Simulation summary

With DFT (PBE), we obtain for a nanosheet of SbNbC2 (-2.4% in-plane uniaxial strain perpendicular to the shortest lattice vector) (remark: doubtful) an IP of 5.86 eV.
Experimentally, HgSe (F-43m) has a volume of 28.07 Å³/atom (diffraction). Calculations on zinc-blende mercury selenide with r²SCAN+SOC yield a volume per atom of 29.5 Å³ per atom.
Calculations on trigonal GeSSe (P3m1) with DFT-LDA (remark: doubtful: it includes the strain energy of another functional's geometry) yield an E_form of -0.27 eV per atom.
Calculations on SnGe (R-3m) with PET-MAD-S 1.6 (machine-learned potential) yield a volume per atom of 29.5 Å³ per atom.
With rev-vdW-DF2, we obtain for TiNiSi (F-43m) (remark: doubtful: it includes the strain energy of another functional's geometry) an E_form of -0.77 eV per atom.
When HfN (Fm-3m) is measured, the shear modulus is 202 GPa (cubic), the Young's modulus is 464 GPa (NaCl type), the C11 is 679 GPa (rock salt) and the C12 is 119 GPa (rock salt). Calculations on rock-salt HfN (Fm-3m) with AM05 yield a density of states N(E) averaged over approximately E_F ± 0.2 eV of 0.293 states/eV per atom, a mean magnitude of the group velocity on the Fermi surface of 11.31 10⁵ m/s, a shear modulus (VRH average) of 167.8 GPa, an aggregate Young's modulus Y (VRH) of 420.9 GPa, a second-order elastic constant C11 of 629.2 GPa and a second-order elastic constant C12 of 114.0 GPa.
Calculations on tetragonal SnMgO2 (P4mm) with PBE+D3(BJ) (remark: doubtful) yield a harmonic mean of the directional hole effective masses of 1.649 m_0.
Calculations on a sheet of WVS4 (+1.6% biaxial strain in its plane) with SevenNet-0 (machine-learned potential) yield a strain-induced change in total energy of 6.718 meV per atom and a mean normal membrane stress (tension positive) of 2.235 N/m.
In the lab, unstrained ZnF2 (P42/mnm) shows a volume of 11.56 Å³/atom (293 K, diffraction). With DFT (PBE), we obtain for rutile ZnF2 (P42/mnm) (+2.4% biaxial strain in the (001) plane) a volume per atom of 12.6 Å³ per atom.
With DFT (PBE), we obtain for tetragonal RhCo2Pt3 (P4/mmm) (-0.5% [100] uniaxial strain) a magnetization M of 0.80 μB/atom.
With HSE06@PBE, we obtain for Y2InN3 (P-3m1) (+2% uniaxial strain along [0001]) a calculated band-gap energy of 1.63 eV.
Experiment gives unstrained Bi2Te3 (hexagonal, R-3m) a density of 7.74 g/cm³ (298 K). Experiment gives unstrained Bi2Te3 (tetradymite, R-3m) a = 4.38, c = 30.45 Å (298 K). With PBE+D3(BJ), we obtain for rhombohedral bismuth telluride (R-3m) (biaxially strained by -1% in the (0001) plane) a lattice parameter a of 4.344 angstrom, a unit-cell edge length c of 30.58 angstrom, a mass density of 7.984 g cm⁻³, an average nearest-neighbor distance of 3.096 angstrom, a shortest Bi nearest-neighbour distance of 3.062 angstrom and a largest Bi–ligand distance in the first coordination shell of 3.234 angstrom.
Calculations on GaAl3S6 (R3) with RPBE yield a conduction-band effective mass of 0.71 m_0.
With PET-OMat-S (machine-learned potential), we obtain for rock-salt hafnium monoboride (Fm-3m) a volume per atom of 14.1 Å³ per atom.
Calculations on tetragonal rubidium tetrachloropalladate (P4/mmm) (biaxially strained by +0.8% in the (001) plane) with PET-MAD-S 1.6 (machine-learned potential) yield a volume per atom of 32.7 Å³ per atom.
With RPBE, we obtain for orthorhombic Be3ZnO4 (Amm2) (+2.4% shear, axes [001] and [010]) a calculated band-gap energy of 3.73 eV.
With DFT (PBE), we obtain for triclinic ZrNb2Si3O12 (P1) a calculated minimum direct energy gap of 0.841 eV.
With GFN1-xTB (tight binding), we obtain for cubic Cu7Ni (Fm-3m) (remark: without LO-TO splitting) a highest Γ-point phonon frequency of 160 cm-1.
With SevenNet-0 (machine-learned potential), we obtain for orthorhombic V7WCN5 (Amm2) (+3.6% shear, axes [100] and [010]) a strain-induced change in total energy of 4.725 meV per atom and a shear stress of 4.249 GPa.
With DFT (PBEsol), we obtain for tetragonal EuPd2Sn2 (P4/nmm) (biaxially strained by -0.75% in the (100) plane) a magnetization M of 1.38 μB/atom.
With PET-OMat-S (machine-learned potential), we obtain for tetragonal IrCuNiAl3 (P4mm) a shear modulus (VRH average) of 76.40 GPa, an aggregate Young's modulus Y (VRH) of 197.7 GPa, a second-order elastic constant C11 of 239.5 GPa, a second-order elastic constant C12 of 119.3 GPa, a second-order elastic constant C13 of 131.9 GPa and a second-order elastic constant C33 of 198.4 GPa.
Calculations on hexagonal ordered InSe0.5S0.5 (P-6m2) with PBE+D3(BJ) yield a lattice parameter a of 3.945 angstrom, a unit-cell edge length c of 16.42 angstrom, a mass density of 5.114 g cm⁻³, an average nearest-neighbor distance of 2.592 angstrom, a shortest In nearest-neighbour distance of 2.548 angstrom and a largest In–ligand distance in the first coordination shell of 2.791 angstrom.
Calculations on a nanosheet of ordered Hf0.5Ti0.5S2 (fixed HfTiSe4 cell) with optB88-vdW yield a conduction band minimum below the vacuum level of 5.99 eV.
Calculations on monoclinic ordered In0.5Ga0.5P (Cm) (+1.5% axial strain along [100] at fixed cross-section) with r²SCAN+D4 yield a harmonic mean of the directional hole effective masses of 0.217 m_0.
Calculations on BSb (P63mc) with DFT (PBEsol) yield a mass density of 6.160 g cm⁻³, an average nearest-neighbor distance of 2.260 angstrom, a lattice parameter a of 3.684 angstrom, a unit-cell edge length c of 6.081 angstrom and an average of the 4 shortest interatomic distances from the Sb site of 2.264 angstrom.
With DFT (PBE), we obtain for Fe2PtNi9 (P4/mmm) an E_form of -0.08 eV per atom.
When CsBr (Pm-3m) is measured, the highest zone-centre phonon is 76.39 cm⁻¹ (measured phonon dispersion). With MACE-MPA-0 (machine-learned potential), we obtain for NaCl-type cesium bromide (remark: without LO-TO splitting) a highest Γ-point phonon frequency of 72 cm-1.
With r²SCANh, we obtain for monoclinic ordered In0.8Al0.2As (Cm) (+3% [010] uniaxial strain) a calculated band-gap energy of 0.86 eV.
Calculations on tetragonal ordered Hf0.5Zr0.5O2 (P-4m2) with DFT-LDA yield a volume per atom of 10.7 Å³ per atom.
With PET-OMat-S (machine-learned potential), we obtain for cubic Gd3InN (Pm-3m) an E_form of -0.99 eV per atom.
With DFT (PBE), we obtain for MgCd2O3 (P-3m1) a lowest zone-centre optic mode frequency (negative when imaginary) of 87.69 cm-1.
Calculations on a nanosheet of SnSb2Te4 with rSCAN yield an IP of 4.90 eV.